Simulation summary

With evGW0@r²SCAN, we obtain for YScIn2N4 in Pmm2 (-2% uniaxial strain along [001]) a calculated smallest direct gap of 2.680 eV.
Calculations on TiGaSi in Cmcm (at 9 GPa) with PBEsol yield a calculated band gap of 0.00 eV.
Calculations on PrTeF in P4/nmm with SevenNet-l3i5 (machine-learned potential) yield an elastic constant C44 of 36.40 GPa, a Poisson's ratio (Hill average) of 0.315, a longitudinal speed of sound in a polycrystal of 4.102 km/s, a transverse speed of sound in a polycrystal of 2.131 km/s and an elastic Debye temperature of 249.3 K.
With rVV10, we obtain for ZrSn2Se6 in C2/m a bulk modulus of 35 GPa.
With mBEEF, we obtain for HfMoSn2S8 in C2/m (remark: doubtful: it includes the strain energy of another functional's geometry) a formation energy of -0.68 eV per atom.
Calculations on AgZr2Al in P4/mmm with PBEsol yield a bulk modulus of 114 GPa.
With r2SCAN, we obtain for CuPb2As3 in Cc (+1.5% biaxial strain in the (010) plane) a lowest optical phonon at the zone centre (negative if imaginary) of 37.13 cm⁻¹.
Calculations on SnW4S3Se7 in P3m1 with r2SCAN yield a calculated band gap of 0.00 eV.
As measured, unstrained MgTe (β, wurtzite, P63mc) has a band gap of 3.49 eV (direct). With PBEsol, we obtain for wurtzite MgTe (-3% uniaxial strain along [11-20], other dimensions held) a calculated band gap of 2.42 eV.
Calculations on Au2In2Sb in P-3m1 (-1.5% uniaxial strain along [11-20]) with PBEsol yield a density of states within about 0.2 eV of the Fermi level of 0.395 states/eV per atom.
Experiment gives SiO2 (P3121) at ambient pressure a transverse speed of sound of 4.09 km/s (295 K, Voigt-Reuss-Hill average of measured elastic constants). Experiment gives SiO2 (quartz, P3121) at ambient pressure a Poisson's ratio of 0.08 and a longitudinal speed of sound of 5900 m/s, or 5.9 km/s. Experiment gives SiO2 (α-quartz, P3121) at ambient pressure a C44 of 57.9 GPa (298 K, constant electric field) and a Debye temperature of 570 K (298 K, from elastic constants). Calculations on alpha-quartz SiO2 (at 4.5 GPa) with PET-OMAD-S (machine-learned potential) yield an elastic constant C44 of 55.79 GPa, a Poisson's ratio (Hill average) of 0.204, a longitudinal speed of sound in a polycrystal of 6.125 km/s, a transverse speed of sound in a polycrystal of 3.734 km/s and an elastic Debye temperature of 543.1 K.
With rVV10, we obtain for ZrCl4 in I-42m (remark: without LO-TO splitting) a highest zone-center phonon of 391 cm⁻¹.
Calculations on In3Ga2Al2P7 in R3m with HSE06 yield a calculated band gap of 1.95 eV.
With PBEsol, we obtain for yavapaiite-type BaZrP2O8 a lowest optical phonon at the zone centre (negative if imaginary) of 23.04 cm⁻¹.
Calculations on Zn3HgS3Se in Amm2 with Stillinger-Weber (force field) yield a bulk modulus of 86 GPa.
With AM05+U+SOC, we obtain for La2AuZnSi2 in P-6m2 a density of states within about 0.2 eV of the Fermi level of 0.877 states/eV per atom.
With r2SCAN, we obtain for LaPdHgGa2 in F222 a volume of 21.0 Å³ per atom.
With PBEsol, we obtain for Nb6SbAl in Pm-3 a calculated band gap of 0.00 eV.
Calculations on NaScAg2Cl6 in R3 with HSE06 yield a volume of 24.6 Å³ per atom.
With MACE-MPA-0 (machine-learned potential), we obtain for BaIn2PbO6 in R-3 an elastic constant C44 of 16.12 GPa, a Poisson's ratio (Hill average) of 0.320, a longitudinal speed of sound in a polycrystal of 4.347 km/s, a transverse speed of sound in a polycrystal of 2.237 km/s and an elastic Debye temperature of 283.2 K.
Calculations on B3N2P in I-4m2 (+1.5% biaxial strain in the (110) plane, other dimensions held) with PBEsol yield a calculated band gap of 0.97 eV.
Calculations on gamma''-NbNi3 in I4/mmm with PBEsol yield a resistivity from phonons at 300 K (in the basal plane) of 9.071 μΩ cm, a resistivity from phonons at 300 K (along c) of 16.95 μΩ cm, an electron-phonon coupling constant λ of 0.168 and an electrons' mean free path at 300 K of 13.20 nm.
Calculations on Cd2SeTe in P-4m2 with r2SCAN yield a lattice constant a of 4.497 Å, a lattice constant c of 6.326 Å, a density of 5.599 g/cm³, a mean distance to the nearest neighbour of 2.719 Å, a shortest distance from Te to its first shell of neighbours of 2.815 Å and a longest distance from Te to its first shell of neighbours of 2.815 Å.
With r²SCAN+rVV10, we obtain for Mn2CoGe in F-43m (remark: doubtful: the run may have ended in a false, metastable or unconverged electronic or spin state) a volume of 13.0 Å³ per atom.
With PET-OMAD-S (machine-learned potential), we obtain for AuF3 in R-3m a volume of 17.9 Å³ per atom.
With PBEsol+DMFT, we obtain for Hf2MoFe in Fm-3m a largest lasting moment of a d shell in the paramagnet of 0.499 μB, a largest instantaneous moment of a d shell of 1.858 μB and a mass enhancement of the quasiparticles of 1.314.
With r2SCAN, we obtain for Sc2SbTe in R3m a resistivity from phonons at 300 K (in the basal plane) of 43.77 μΩ cm, a resistivity from phonons at 300 K (along c) of 139.7 μΩ cm, an electron-phonon coupling constant λ of 0.352 and an electrons' mean free path at 300 K of 4.019 nm.
Calculations on Ge4C in C2/m with rev-vdW-DF2 yield a density of states within about 0.2 eV of the Fermi level of 0.069 states/eV per atom.
In experiments on Zr2Ga (C16, I4/mcm), the band gap is 0 eV (a metal, no gap). Calculations on Zr2Ga in I4/mmm with HSE06 yield a calculated band gap of 0.00 eV.
Calculations on Cs3AuI2 in I4/mmm with WC yield an electron effective mass of 0.58 electron masses.
Calculations on CaIn2Se4 in Fd-3m with HSE06 yield a calculated band gap of 1.80 eV.
With PET-OMAD-S (machine-learned potential), we obtain for BaCaLa2Rh in P4/mmm a bulk modulus of 31 GPa.